DFT results

| Formula | Symmetry | System | Functional | Remark | Result | expt. |
|---|---|---|---|---|---|---|
| monoclinic GeSi₂N₄ | Cc, no. 9 | (001) biaxial strain, ε = -1.5% | PBEsol | - | cell length a 6.440 Å; lattice parameter b 9.192 Å; length of lattice vector c 5.692 Å; crystal density 4.412 g/cm^3; mean nearest-neighbour distance 1.742 Å; minimum distance from Ge to its nearest neighbors 1.809 Å | - |
| Sr2ZrSnO6 | I4/m | - | r²SCAN | - | formation energy -3.05 eV/atom | - |
| trigonal PtTiRb₄Cl₁₂ | P3̄m1, no. 164 | - | PBEsol | - | electron effective mass 1.08 mₑ | - |
| hexagonal Be₃AlPBi₂ | P6̄m2, no. 187 | - | PBE | - | average volume per atom 20.1 Å3/atom | - |
| hexagonal CdKCO₃F | P6̄m2, no. 187 | - | r²SCAN | - | average volume per atom 13.9 Å3/atom | volume 14.44 Å³/atom (293 K, diffraction) |
| CdZnO2 | P4mm | - | LDA | - | average volume per atom 11.6 Å3/atom | - |
| rhombohedral InNaSe₂ | R3̄m, no. 166 | -1.2% uniaxial strain parallel to [11̄00] | PBEsol | without LO-TO splitting | highest optical phonon frequency at Γ 203 1/cm | - |
| IrAsI | - | sheet, +3% biaxial strain in its plane | PBE | doubtful | work function φ 4.13 eV | - |
| rhombohedral Mn₃LaF₁₅ | R3m, no. 160 | - | PBE+U | - | average volume per atom 14.2 Å3/atom | - |
| orthorhombic ordered In₀.₅Ga₀.₅Se₀.₂₅Te₀.₇₅ | Fmm2, no. 42 | - | PBEsol | - | average volume per atom 27.4 Å3/atom | - |
| trigonal ordered Si₀.₅Ge₀.₅ | P3m1, no. 156 | external pressure of 4 GPa | LDA | - | calculated E_gap 0.38 eV | Si0.5Ge0.5 (alloy, amorphous): optical gap 1.43 eV (film, hydrogenated a-Si,Ge:H, about 50 at.% Ge, magnetron sputtered, Tauc plot) |
| fcc iridium | Fm3̄m, no. 225 | - | revTPSS | - | average volume per atom 14.1 Å3/atom | volume 14.15 Å³/atom (diffraction) |